r2SCAN gives AlSb in R-3m (pressure: 6 GPa) a lattice parameter a of 3.160 Å, a c of 14.41 Å, a D_calc of 5.949 g/cm^3, an average nearest-neighbour interatomic distance of 3.016 Å, a shortest center-to-vertex distance in the Al coordination polyhedron of 3.016 Å and a maximum first-shell Al–neighbour separation r_max of 3.160 Å. As measured, AlSb (sphalerite, F-43m) at ambient pressure has a density of 4.218 g/cm³.
r2SCAN gives AgMnTiS4 in Imma (-3% equibiaxial strain in (001)) a lattice parameter a of 6.860 Å, a unit cell dimension b of 6.971 Å, a c of 11.26 Å, a D_calc of 4.180 g/cm^3, an average nearest-neighbour interatomic distance of 2.388 Å and a shortest center-to-vertex distance in the Mn coordination polyhedron of 2.366 Å.
PBEsol predicts that Fe5CoPt6 in Immm has a lattice parameter a of 3.790 Å, a unit cell dimension b of 7.425 Å, a c of 11.39 Å, a D_calc of 15.63 g/cm^3 and an average nearest-neighbour interatomic distance of 2.645 Å.
PBEsol gives PuF3 in P63/mmc ([11-20] axis strained uniaxially by +1.6%) a lattice parameter a of 4.061 Å, a c of 7.101 Å, a D_calc of 9.743 g/cm^3, an average nearest-neighbour interatomic distance of 2.337 Å, a shortest center-to-vertex distance in the F coordination polyhedron of 2.335 Å and a maximum first-shell F–neighbour separation r_max of 2.679 Å. In the lab, unstrained PuF3 (LaF3 type (tysonite), P63/mmc) shows a = 4.095, c = 7.254 Å. In the lab, unstrained PuF3 (P63/mmc) shows a density of 9.488 g/cm³.
r2SCAN gives TaV7 in I4/mmm (pressure: 4 GPa) a lattice parameter a of 4.248 Å, a c of 12.07 Å, a D_calc of 8.193 g/cm^3, an average nearest-neighbour interatomic distance of 2.579 Å, a shortest center-to-vertex distance in the Ta coordination polyhedron of 2.642 Å and a maximum first-shell Ta–neighbour separation r_max of 2.642 Å.
r2SCAN predicts that AlNi2Cu5 in C2/m (at 10 GPa) has a lattice parameter a of 7.971 Å, a unit cell dimension b of 3.481 Å, a c of 6.951 Å, a D_calc of 8.846 g/cm^3, an average nearest-neighbour interatomic distance of 2.447 Å and a shortest center-to-vertex distance in the Al coordination polyhedron of 2.442 Å.
HSE06 predicts that Cs2Sr2PAs in P4mm (-0.75% biaxial strain in the (001) plane) has a lattice parameter a of 5.390 Å, a c of 8.261 Å, a D_calc of 3.784 g/cm^3, an average nearest-neighbour interatomic distance of 3.252 Å, a shortest center-to-vertex distance in the Cs coordination polyhedron of 3.584 Å and a maximum first-shell Cs–neighbour separation r_max of 3.613 Å.
HSE06+D3 gives C14H24Si2 in C2/m (pressure: 1 GPa) a lattice parameter a of 13.56 Å, a unit cell dimension b of 10.25 Å, a c of 5.435 Å, a D_calc of 1.144 g/cm^3, an average nearest-neighbour interatomic distance of 1.131 Å and a shortest center-to-vertex distance in the C coordination polyhedron of 1.081 Å. In experiments on C14H24Si2 (C2/m), a = 14.083, b = 10.649, c = 5.723 Å (single crystal, 173 K, single-crystal X-ray diffraction, on the paper's own axes).